Simulation summary

## LaNiSb (space group P6$_{3}$/mmc, hexagonal), (11$\bar{2}$0)-oriented surface, 10.9 Å thin film
HSEsol results
computed electronic band gap: 0.00 eV

## TaTe2 (space group R3m), sheet, 3 layers
rVV10 results
computed electronic band gap: 0.00 eV
measured: bulk TaTe2 (C2/m): band gap 0 eV (metallic, no gap)

## Mg$_{2}$Ga (space group P6$_{3}$/mmc, hexagonal), (0001)-oriented surface, 21.6 Å thin film
r²SCAN results
computed electronic band gap: 0.00 eV

## Mn$_{2}$FeB$_{2}$ (space group P4/mbm, tetragonal), (101)-oriented surface, 9.0 Å thin film
HISS results
computed electronic band gap: 0.00 eV

## RbScF$_{2}$Cl$_{2}$ (space group P4/mmm, tetragonal)
HSE03 results
computed electronic band gap: 5.84 eV

## AlB$_{2}$ (aluminum diboride) (space group P6/mmm, hexagonal), (10$\bar{1}$1)-oriented surface, 10.2 Å thin film
HISS results
computed electronic band gap: 0.00 eV

## Mg$_{2}$Hg$_{2}$TeSe$_{3}$ (space group Pm, monoclinic)
WC results
computed electronic band gap: 0.76 eV

## La2Ir2Pt2P3 (space group I-4m2), (100) surface, 6.1 Å film
HISS results
computed electronic band gap: 0.00 eV

## AlSb (space group P42/mnm), (100) surface, 7.5 Å film
HISS+SOC results
computed electronic band gap: 0.50 eV
measured: bulk AlSb (F-43m): band gap 1.6 eV

## AuCu3-type uranium trialuminide, (111)-oriented surface, 12.2 Å thin film
LDA results
remark: not the ground state
computed electronic band gap: 0.00 eV
measured: bulk UAl3 (Pm-3m): band gap 0 eV (a metal, no gap)

## BaRhPdBi$_{2}$ (space group P2$_{1}$/m, monoclinic)
HSE03 results
computed electronic band gap: 0.00 eV

## CuAsSe$_{2}$ (space group Pna2$_{1}$, orthorhombic)
LDA results
computed electronic band gap: 0.23 eV

## CsAgSe$_{4}$ (space group P2$_{1}$2$_{1}$2$_{1}$, orthorhombic)
HSE06 results
computed electronic band gap: 2.01 eV
measured: band gap 1.63 eV (optical diffuse reflectance)

## Ag2SnS2Se (space group Cmc21)
vdW-DF3-opt1 results
remark: doubtful: the gap is so narrow that the bands may be crossed or inverted
computed electronic band gap: 0.10 eV

## Hf$_{2}$CuSi$_{4}$ (space group Cmcm, orthorhombic), (001)-oriented surface, 7.3 Å thin film
BEEF-vdW results
computed electronic band gap: 0.00 eV

## Li$_{3}$As (lithium arsenide) (space group P6$_{3}$/mmc, hexagonal), (0001)-oriented surface, 15.6 Å thin film
PBEsol results
computed electronic band gap: 0.85 eV